Simulation summary

compound & symmetry & case & theory & volume [Å³/atom] & experiment \\
\hline
RuPd & No. 129 & - & r2SCAN & 14.2 & - \\
Sc$_6$Si$_2$GeSe$_3$ & No. 12 & - & r2SCAN & 20.7 & - \\
OsPdP & No. 216 & - & PET-OMat-S (machine-learned potential) & 14.7 & - \\
NaO3 & Imm2 & - & PBEsol & 12.7 & volume = 13.33 Å³/atom (diffraction) \\
K$_2$FeGeTe$_4$ & No. 121 & uniaxial [001] strain of +0.5% & r2SCAN+rVV10 & 31.8 & - \\
Hf3Pt2 & C2/m & - & PBEsol & 20.5 & - \\
Sc$_2$Zn$_3$Ge & No. 166 & - & AM05 & 16.4 & - \\
Au$_6$In & No. 12 & - & HISS & 17.9 & - \\